DFT results

We ran LDA on ZrS2O6 (Pa-3) (remark: doubtful: it includes the strain energy of another functional's geometry) and found that its formation energy from the elements is -2.3 eV per atom.

When Zr2CoCu (Pm) (-0.75% uniaxial strain along [001]) is calculated with PBEsol, the D(E) averaged from about 0.2 eV below to about 0.2 eV above E_F is 0.902 states/eV per atom and the avg. Fermi velocity v_F is 2.306 10⁵ m/s.

When BaPO3 (P2_1/c, monoclinic) is calculated with PBE (remark: doubtful), the m_e* is 1.57 m0.

We ran PBEsol on cesium mercury selenide (Cs2HgSe2) (Pbam, orthorhombic) (remark: without LO-TO splitting) and found that its highest Γ-point phonon frequency is 256 cm-1.

We ran r2SCAN on CaMgNH (C2, monoclinic) and found that its formation energy from the elements is -0.8 eV per atom.

In experiments on ZnS (P63mc), the volume is 19.71 Å³/atom (8-layer polytype, diffraction). When 8H-ZnS (P63mc) is calculated with SevenNet-l3i5 (machine-learned potential), the V/N is 20 Å³/atom.

In the lab, SnS2 (CdI2 type, P-3m1) shows a band gap of 2.21 eV (single crystal, 300 K, indirect, allowed transitions, optical absorption). When SnS2 (Fd-3m) is calculated with r2SCANh, the computed E_g is 1.9 eV.

When Mg3Si2GeAs6 (P31m, trigonal) is calculated with HSE06, the computed E_g is 0.0 eV.

When CoRuGeSi (Pmn21) is calculated with SevenNet-0 (machine-learned potential) (remark: without LO-TO splitting), the highest Γ-point phonon frequency is 340 cm-1.

We ran SCAN on barium lead bromide (BaPbBr6) (R-3m, rhombohedral) (remark: doubtful: it includes the strain energy of another functional's geometry) and found that its formation energy from the elements is -1.3 eV per atom.

Experimentally, unstrained SiC (P63mc) has a volume of 10.34 Å³/atom (diffraction). When 2H-SiC (P63mc) (-1% uniaxial strain along [0001]) is calculated with LDA, the V/N is 10 Å³/atom.

We ran PBEsol on WTiO4 (Pnc2) (-2.4% uniaxial strain along [100]) and found that its V/N is 11 Å³/atom.

We ran PBE on Co2ZnO3 (C2/m) (spins alternating (010) planes) and found that its calculated density is 6.504 g/cm^3 and its mean nearest-neighbour distance is 2.083 Å.

We ran r2SCAN on Ru2N (P42/mnm) and found that its D(E) averaged from about 0.2 eV below to about 0.2 eV above E_F is 0.847 states/eV per atom.

When TiSn2S4Se2 (P3m1, trigonal) is calculated with PET-MAD-S 1.6+D3(BJ) (machine-learned potential), the elastic constant C44 is 10.84 GPa and the ν_H is 0.253.

We ran PBE+D3(BJ) on Sn2GePb (Pmm2, orthorhombic) (shear strain of +1.2% between the [010] and [001] directions) and found that its D(E) averaged from about 0.2 eV below to about 0.2 eV above E_F is 0.137 states/eV per atom.

We ran vdW-DF2 on MgZn2O3 (Imm2) (+1.2% uniaxial strain along [001]) and found that its V/N is 13 Å³/atom.

We ran PET-OMat-S (machine-learned potential) on Cd2ZnSeTe2 (Imm2, orthorhombic) and found that its V/N is 32 Å³/atom.

We ran PBEsol on LiCaSnNbO6 (F-43m, cubic) and found that its lowest optical-branch frequency at the BZ center (negative for an imaginary mode) is -209.3 cm-1.

When ZrV6N7 (R-3) is calculated with PBEsol, the D(E) averaged from about 0.4 eV below to about 0.4 eV above E_F is 0.704 states/eV per atom.

We ran PBEsol on B-Nb2O5 (C2/c) and found that its reciprocal of the direction-averaged inverse hole effective mass is 3.349 m0.

When Sr2GaTaO6 (I4/m) (+1% biaxial strain in the (001) plane, other dimensions held) is calculated with PBE (remark: doubtful), the reciprocal of the direction-averaged inverse hole effective mass is 1.532 m0.

When Ga3PAsSb (P3m1, trigonal) ((0001) biaxial strain, ε = +0.75%) is calculated with LDA, the D(E) averaged from about 0.2 eV below to about 0.2 eV above E_F is 0.030 states/eV per atom, the strain-induced change in total energy is 1.260 meV per atom and the average in-plane normal stress (+ tensile, − compressive) is 1.137 GPa.

We ran PBE on TaSbO (C2/m, monoclinic) (remark: doubtful: it includes the strain energy of another functional's geometry) and found that its formation energy from the elements is -1.0 eV per atom.